DFT results

[CHGNet 0.3.0 (machine-learned potential)] Ni4N in Pm-3m, +2.4% biaxial strain in the (001) plane: atomic volume = 10.5 Å3/atom
[DFT (PBEsol)] intermetallic Au2PdZn in P4/mmm: atomic volume = 15.4 Å3/atom
[DFT (PBEsol)] LiCd2GaTe4 (lithium cadmium gallium telluride) in I-42m: atomic volume = 31.7 Å3/atom
[r²SCAN+D3(BJ)] In3Se2S2 in C2/m: atomic volume = 23.5 Å3/atom
[GFN1-xTB (tight binding)] ordered Ga0.5Al0.5P in R3m, at 1.5 GPa: atomic volume = 21.4 Å3/atom
[PBEsol+D3(BJ)] Ca2STe in R-3m: atomic volume = 25.6 Å3/atom
[DFT (PBEsol)] ordered GaP0.25As0.25Sb0.5 in Pmm2, -1.5% uniaxial deformation along [010]: atomic volume = 24.6 Å3/atom
[PET-OMat-S (machine-learned potential)] ordered In0.25Ga0.75P0.5Sb0.5 in P3m1, biaxially strained by -1.5% in the (0001) plane: atomic volume = 26.2 Å3/atom
[CHGNet 0.3.0 (machine-learned potential)] intermetallic TaAu5 in C2/m, biaxially strained by +3% in the (001) plane: atomic volume = 18.6 Å3/atom
[LAK] alpha-Sn, biaxially strained by -0.5% in the (110) plane: atomic volume = 37.8 Å3/atom; vs experiment: unstrained Sn (Fd-3m): volume 34.19 Å³/atom (diffraction)
[r²SCAN+D3(BJ)] Hg3GeO4 in P1: atomic volume = 17.4 Å3/atom
[DFT-LDA] PdSi2 (palladium silicide) in Fm-3m: atomic volume = 15.6 Å3/atom
[DFT (PBEsol)] ScO2 (scandium oxide) in C2/m, +1.5% uniaxial deformation along [100]: atomic volume = 10.4 Å3/atom
[DFT (r2SCAN)] intermetallic MoCu3 in Fm-3m: atomic volume = 12.6 Å3/atom
[PET-OMat-S (machine-learned potential)] ordered Sn0.25Ge0.75O2 in Immm: atomic volume = 10.5 Å3/atom
[PET-OMAD-S+D3(BJ) (machine-learned potential)] GaAl5P6 in P-4m2: atomic volume = 19.9 Å3/atom